When a BiOCl (001)/As2Te3 (100) junction is calculated with r2SCAN+rVV10 with HSE06 band edges, the valence band discontinuity ΔE_v (positive if higher in BiOCl) is -3.09 eV and the conduction band discontinuity ΔE_c (positive if higher in BiOCl) is -0.393 eV. When Ca2Sb2O7 (Imma) is calculated with G0W0 from r2SCAN, the calculated E_g^G₀W₀ is 4.56 eV. Measurements on Ca2Sb2O7 (Imma) find an optical gap of 4.5 eV (from a Tauc plot, at an unstated temperature, by diffuse reflectance, on a powder). When Cu (111) grown on TaN (11-20) (P-6m2) is calculated with r2SCAN+rVV10, the work of separation W_sep is 3.05 J/m2, the shortest interatomic distance across the interface is 2.02 angstrom and the contact potential difference is 0.303 eV. When a ZnSe (110)/KDyS2 (10-14) junction is calculated with r2SCAN+rVV10 with HSE06 band edges (remark: 4f levels left out), the valence band discontinuity ΔE_v (positive if higher in ZnSe) is 0.521 eV and the conduction band discontinuity ΔE_c (positive if higher in ZnSe) is -0.299 eV. We ran r2SCAN+rVV10 on CaPdF6 (01-12) grown on WSe2 (0001) and found that its work of separation W_sep is 0.339 J/m2, its shortest interatomic distance across the interface is 2.85 angstrom and its interface dipole potential is 1.55 eV. We ran r2SCAN+rVV10 with HSE06 band edges on an AgAlS2 (101)/InGaZnO4 (11-20) junction and found that its valence band discontinuity ΔE_v (positive if higher in AgAlS2) is 1.49 eV and its conduction band discontinuity ΔE_c (positive if higher in AgAlS2) is 1.69 eV. When the titanium aluminum silicide Ti2AlSi2 (Pmmn, no. 59) is calculated with DFT (r2SCAN), the total magnetic moment per atom is 0.00 Bohr magnetons per atom. When the (230) face of zinc indium tin nitride ZnIn2SnN4 (Pmn21, no. 31) is calculated with DFT (r2SCAN), the E_surf is 1.47 J/m2.